Simulation summary

At the PBEsol level, hafnium (Hf) [Im-3m, No. 229] shows a cell volume per atom of 21.3 Å³/atom. As measured, Hf (P63/mmc) has a volume of 22.38 Å³/atom (diffraction). At the PET-OMat-S (machine-learned potential) level, CaFe5 [P6/mmm, No. 191] shows a cell volume per atom of 14.6 Å³/atom. At the BEEF-vdW level, HfPd9Si2 [P4/mmm, No. 123] shows a cell volume per atom of 15.4 Å³/atom. At the r2SCAN+D3(BJ) level, SrBi2O4 [C2/m] (at 2 GPa) shows a cell volume per atom of 16.9 Å³/atom. At the r2SCAN level, Cu2ZnSnS3Se [Cc, No. 9] shows a cell volume per atom of 20.8 Å³/atom. According to PET-MAD-S 1.6 (machine-learned potential), Mg2Ag3PdAl4 [P1] (+1.6% uniaxial strain along [100]) has a cell volume per atom of 17.2 Å³/atom. At the vdW-DF2 level, antifluorite Mg2Ge [Fm-3m] (-1% biaxial strain in the (111) plane) shows a cell volume per atom of 22.4 Å³/atom. At the PBEsol level, TlNiGaF6 [P312, No. 149] shows a cell volume per atom of 15.9 Å³/atom. At the PBEsol level, Mo3Al2 [P4/mbm] (at 10 GPa) shows a cell volume per atom of 14.3 Å³/atom. According to r2SCAN, rock-salt CdS [Fm-3m] has a cell volume per atom of 20.3 Å³/atom. Measurements on CdS (F-43m) find a volume of 24.81 Å³/atom (diffraction). At the GAM level, SrPbW2O8 [I-4, No. 82] shows a cell volume per atom of 15.7 Å³/atom. At the LDA level, ScTiNi [Pnma, No. 62] shows a cell volume per atom of 15.7 Å³/atom. At the r2SCAN level, CrPt7 [I4/mmm, No. 139] (+3% uniaxial strain along [001]) shows a cell volume per atom of 15.2 Å³/atom. At the PBEsol level, BeZnSeTe [Ima2, No. 46] shows a cell volume per atom of 22.2 Å³/atom. At the GFN1-xTB (tight binding) level, Ru9Pt [P-6m2, No. 187] shows a cell volume per atom of 14.6 Å³/atom. At the r2SCAN level, La8Bi2Te4SeS [C2/m, No. 12] shows a cell volume per atom of 33.1 Å³/atom.